DFT results

MgZn$_3$Se$_2$Te$_2$ (Pm) / GGA-PBEsol / formation energy from the elements: -0.61 eV/atom
Rh (Fm-3m), at 10 GPa / WC / volume per atom: 13.2 Å³ per atom; vs measured: Rh (Fm-3m) at ambient pressure: volume = 13.75 Å³/atom (diffraction)
MnCo$_7$ (P4/mmm) / GGA-PBEsol / magnetic moment: 1.35 μB/atom
Gd$_2$RuAl (P6$_3$cm) / PBE+U / a-axis lattice constant: 7.846 Å / c-axis length: 10.26 Å
CoBr$_2$, nanosheet / PBE+U / calculated energy gap: 2.16 eV
Cd2Zn2TeSe3 (Fmm2) / Stillinger-Weber (force field) / frequency of the lowest Γ-point optical mode (negative values denote imaginary frequencies): 99.09 cm⁻¹
alpha-HScO$_2$ / SevenNet-0 (machine-learned potential) / Hill-averaged shear modulus G$_H$: 53.51 GPa / Young's modulus (Voigt–Reuss–Hill average): 135.2 GPa / polycrystalline Poisson's ratio ν (Hill average): 0.263 / polycrystalline P-wave velocity: 7.208 km s⁻¹ / polycrystalline transverse sound velocity: 4.087 km s⁻¹ / Debye temperature from elastic constants: 625.8 K
WO$_3$ (Pm$\bar{3}$m), [110] axis strained uniaxially by -1% / PET-OMAD-S (machine-learned potential) / strain energy: 0.960 meV per atom / uniaxial stress (+ tensile, − compressive): -2.203 GPa
CsCl-type NiMn / GGA-PBEsol (remark: doubtful) / average v$_F$: 3.276 10⁵ m/s
Cs$_2$SeBr$_3$I$_3$ (R3m) / GGA-PBEsol / mass density: 4.722 g/cm³ / average distance from each atom to its closest neighbor: 2.949 Å / a-axis lattice constant: 7.864 Å / c-axis length: 19.01 Å / mean bond length between the Se site and its 6 nearest neighbours: 2.692 Å
CsLaZr$_2$O$_6$ (Amm2), -3% strain along the [010] axis, no transverse cell relaxation / GGA-PBE / average distance from each atom to its closest neighbor: 2.201 Å / distance from cesium to the closest atom in its first coordination shell: 2.881 Å / longest Cs bond length in the first coordination shell: 3.689 Å
SnPbZr2O6 (P4/mmm) / GGA-PBEsol (remark: doubtful: it includes the strain energy of another functional's geometry) / formation energy from the elements: -2.42 eV/atom